* trigonal Zn6S5Se (space group P31m), (10-10) surface, 11.4 Å thick: LDA (remark: doubtful: it includes the strain energy of another functional's geometry) specific surface energy 0.57 J/m²
* Ca4Zn3In (space group I4/mmm), (100) surface, 5.2 Å film: HSE06 (remark: doubtful: it includes the strain energy of another functional's geometry) specific surface energy 0.65 J/m²
* hexagonal ZrRh3Ge2 (space group P63/mmc), Si(Ge), sublattice concentration 1/12: PBEsol DOS within ~0.4 eV of EF 0.351 states/eV per atom
* orthorhombic aluminium tetraoxycarbide (space group Cmc21), In(Al) (site 2 of 3), sublattice concentration 1/24: HSE06 unit-cell parameter a 5.754 Å, cell length b 8.657 Å, cell length c 9.158 Å, ⟨dNN⟩ (dopant site, 4-fold coordination) 2.066 Å, volume change per atom 2.270 %
* Zr2WCr2Mo (space group C2/m): PET-OMat-S (machine-learned potential) E_f -0.07 eV per atom
* orthorhombic ordered Cd0.25Zn0.75O (space group Pmn21), Ag(Cd), sublattice concentration 1/4: LDA (remark: doubtful: it includes the strain energy of another functional's geometry) ΔE_sub 3.01 eV
* tetragonal Cu3AsS4, Bi(S), sublattice concentration 1/16: r2SCAN unit-cell parameter a 5.299 Å, cell length c 10.66 Å, ⟨dNN⟩ (dopant site, 4-fold coordination) 2.657 Å, volume change per atom 3.192 %
* tetragonal Sc5GeTe4 (space group I4/m): LDA DOS within ~0.2 eV of EF 0.661 states/eV per atom
* monoclinic NaVF4 (space group P21/c), (001) surface, 11.0 Å thick: HSE06 E_vac − E_VBM 6.42 eV
* tetragonal Li2ZnSiS4 (space group I-4), (100) surface, 13.8 Å thick: PET-OMat-S (machine-learned potential) specific surface energy 0.51 J/m²
* monoclinic ordered Mg0.75Zn0.25Cu2 (space group Cm): HISS DOS within ~0.4 eV of EF 0.276 states/eV per atom
* rhombohedral La2AsSe (space group R-3m), La(i)[0], supercell of 28 atoms: r2SCAN maximum atomic displacement in the host lattice 0.400 Å
* monoclinic Mn2Sn3O8 (space group C2/m), (100) surface, 10.0 Å thick: PBEsol+DMFT largest screened d-shell local moment in the paramagnetic phase 4.871 μ_B, largest instantaneous d-shell moment m_inst 4.883 μ_B
* tetragonal zirconium monosulfide (space group P4/nmm): LDA DOS within ~0.4 eV of EF 0.630 states/eV per atom
* monoclinic Ga6Al9As2P10Sb3 (space group C2), intermediate pair configuration: HSE06 (remark: doubtful: the reference from which the result counts may be unsound) E_int of the pair (< 0 for attraction) 0.034 eV
* rhombohedral Lu2C3N6 (space group R-3c), Ca(Lu), sublattice concentration 1/8: r2SCAN unit-cell parameter a 6.277 Å, cell length c 29.66 Å, ⟨dNN⟩ (dopant site, 6-fold coordination) 2.429 Å, volume change per atom 0.967 %
* CaPd2GeSi (space group P4/nmm), neutral Pd vacancy (5-fold site), 30-atom cell: HSE06 DOS within ~0.4 eV of EF 0.376 states/eV per atom
* NbPtCu, (11-20) film, thickness ≈ 9 Å, Mn substituted for the outermost Cu: r2SCAN theoretical E_gap 0.00 eV
* orthorhombic K2CuP (space group Cmcm), Ag(Cu), sublattice concentration 1/8: WC theoretical largest energy gap near the Fermi level 1.078 eV, theoretical E_gap (HOMO-LUMO) 1.078 eV
* monoclinic Ga2AlN3 (space group Pm), Hg(Al) (site 2 of 2), sublattice concentration 1/8: HSE06 theoretical largest energy gap near the Fermi level 2.909 eV, theoretical E_gap (HOMO-LUMO) 0.000 eV; vs measured: Ga2AlN3 (alloy, P63mc): band gap 4.09 eV (film, photoluminescence peak)
* Ba2HfTe4 (space group P21/m), neutral Ba vacancy (site 2 of 2), 28-atom cell: r2SCAN mean outward displacement of first-shell atoms from the defect site 0.008 Å, maximum atomic displacement in the host lattice 0.367 Å
* monoclinic CoGa2 (space group P21/m), Al(Ga) (11-fold site), sublattice concentration 1/24: r2SCAN+SOC (remark: doubtful: it includes the strain energy of another functional's geometry) ΔE_sub -0.39 eV
* Pt3Ag2 (space group I4/mmm), (110) surface, 3.9 Å film: HSE06 (remark: doubtful: it includes the strain energy of another functional's geometry) specific surface energy 1.59 J/m²
* orthorhombic K2As3 (space group Fmmm), V(As)[0] (site 1 of 2), supercell of 30 atoms: r2SCAN+D4 total magnetization of the cell 1 μ_B, largest atomic spin magnetic moment 0.155 μ_B
* CsRbH2Cl4 (space group I422), (100) surface, 7.2 Å film: HISS+SOC theoretical E_gap 7.03 eV
* Sr2PtPd3Ga4 (space group P-4m2), neutral Pd vacancy (4-fold site), 30-atom cell, from the pure elements: TPSS (remark: doubtful: it includes the strain energy of another functional's geometry) defect formation enthalpy ΔHf 1.08 eV
* trigonal Pb3Hf2SnO9 (space group P3m1), S(O) (site 2 of 3), sublattice concentration 1/18: BLYP (remark: doubtful: it includes the strain energy of another functional's geometry) ΔE_sub 3.25 eV
* A15 elemental iron (space group Pm-3n): r2SCAN unit-cell parameter a 4.578 Å
* Ti3AlC (space group R-3m), Nb substituting for Al, 1 in 7: r2SCAN ΔE_sub 1.75 eV
* cubic tungsten mononitride (space group Pm-3m): r2SCAN DOS within ~0.4 eV of EF 0.266 states/eV per atom
* X1-lutetium monosilicate, Hf(Lu) (site 2 of 2), sublattice concentration 1/8: vdW-DF-cx total magnetization of the cell 0.999 μ_B
* orthorhombic ordered Mg0.875Zn0.125O (space group Pmmm), N(O) (site 1 of 4), sublattice concentration 1/16: HSE06 total magnetization of the cell 1 μ_B